wolframite indium niobate
functional: DFT-r2SCAN
V/N: 12.1 Å³/atom
expt.: volume 11.96 Å³/atom (diffraction)

MoTa4 (space group I4/m, #87)
functional: DFT-PBEsol
V/N: 17.1 Å³/atom

PtZnLa2O6 (space group R-3, #148)
functional: r2SCAN+rVV10
V/N: 12.4 Å³/atom

L12 lanthanum tristannide (space group Pm-3m, #221)
functional: rSCAN
V/N: 27.6 Å³/atom
expt.: volume 27.17 Å³/atom (diffraction)

CuInAu2Sb2 (space group R3m, #160)
functional: DFT-r2SCAN
V/N: 23.1 Å³/atom

AuPtAg10 (space group Fmmm, #69)
functional: EAM (force field)
V/N: 16.6 Å³/atom

HfYN2 (space group R-3m, #166)
functional: SCAN+rVV10
V/N: 12.7 Å³/atom

HgCd4SeTe4 (space group Imm2, #44)
functional: vdW-DF-cx
V/N: 33.1 Å³/atom

CdLa2O2 (space group I4/mmm, #139)
functional: vdW-DF-cx
V/N: 22.1 Å³/atom

TlCdCsF4 (space group I4mm, #107)
functional: DFT-HSE06
V/N: 20.9 Å³/atom

MnP-type platinum monogermanide
functional: r2SCAN+D3(BJ)-ATM
V/N: 16.3 Å³/atom
expt.: volume 16.08 Å³/atom (diffraction)

TlScGeBr6 (space group P312, #149)
functional: DFT-PBEsol
V/N: 33.1 Å³/atom

Ga3AgBa (space group I4mm, #107), +2.4% isotropic strain within the (001) plane
functional: BLYP
V/N: 26.5 Å³/atom

Cu2RhMg3 (space group P4/mmm, #123)
functional: DFT (LDA)
V/N: 14.3 Å³/atom

LaBa2SbO6 (space group Fm-3m, #225)
functional: SevenNet-l3i5+D3(BJ) (machine-learned potential)
V/N: 16.4 Å³/atom

Be2SeTe (space group I-42d, #122), +2.25% isotropic strain within the (100) plane
functional: MACE-MPA-0+D3(BJ) (machine-learned potential)
V/N: 19.9 Å³/atom

In2B5N6P (space group R3m, #160)
functional: r2SCAN+SOC
V/N: 9.3 Å³/atom

Cu3Au-type Ir3Nb, +2% uniaxial deformation along [111]
functional: DFT-HSE06
V/N: 14.8 Å³/atom
expt.: unstrained Ir3Nb (Pm-3m): volume 14.72 Å³/atom (diffraction)

rock salt barium telluride (space group Fm-3m, #225), external pressure of 2 GPa
functional: DFT-PBEsol
V/N: 39.8 Å³/atom
expt.: BaTe (Fm-3m) at ambient pressure: volume 42.62 Å³/atom (diffraction)

wurtzite zinc telluride
functional: DFT (LDA)
V/N: 26.6 Å³/atom
expt.: volume 27.59 Å³/atom (diffraction)

Sn5Ge4Si (space group Imm2, #44), external pressure of 6 GPa
functional: BLYP
V/N: 28.2 Å³/atom

CrB4 (space group Immm), -0.8% uniaxial strain along [100]
functional: DFT-r2SCAN
V/N: 7.3 Å³/atom
expt.: unstrained CrB4 (Immm): volume 7.45 Å³/atom (diffraction)

SnTlCsCl5Br (space group Imm2, #44)
functional: r2SCAN+SOC
V/N: 31.1 Å³/atom

GaInSe2Te (space group Cm, #8), -1.5% isotropic strain within the (001) plane
functional: rVV10
V/N: 28.6 Å³/atom